Task: estimate the r²SCAN result for Zr₃GeO₈ in I-42m ((110) biaxial strain, ε = -2%).
Answer: strain energy 10.48 meV/atom and average of the two in-plane principal stresses (tension taken as positive) -7.851 GPa

Task: estimate the SOGGA result for NaAgGa₂Te₄ in I-4.
Answer: average electron effective mass 0.10 m0

Q: What does rVV10 give for Cu2InGaS4 in I-4 (remark: doubtful: it includes the strain energy of another functional's geometry)?
A: The ΔHf is -0.6 eV/atom.

Task: estimate the HSE result for IrB in P6₃/mmc.
Answer: min. optical phonon freq. at Γ (imag. as negative) 160.9 cm^-1

Q: What does HSE give for isoferroplatinum (FePt₃) (remark: not the ground state)?
A: The min. optical phonon freq. at Γ (imag. as negative) is 114.2 cm^-1.

Task: estimate the DD-r2SCANH result for BaMg₅P₄ in P-3m1 (+1.5% uniaxial strain parallel to [1-100]).
Answer: calculated minimum direct band gap 2.479 eV

Task: estimate the HSE result for ScZrRuIr in F-43m (remark: doubtful).
Answer: Fermi-surface average of vF 4.407 10⁵ m/s

In the lab, In (I4/mmm) shows a plasma energy of 10.9 eV (unrestricted Drude plus two-Lorentz fit).
Q: What does OFR2 give for bcc In?
A: The DOS within ~0.2 eV of EF is 0.459 states/eV per atom, the Fermi-surface average of vF is 15.18 10⁵ m/s, the ħω_p (directional average) is 10.59 eV and the ρ × λ (directional average) is 6.844 10⁻¹⁶ Ω m².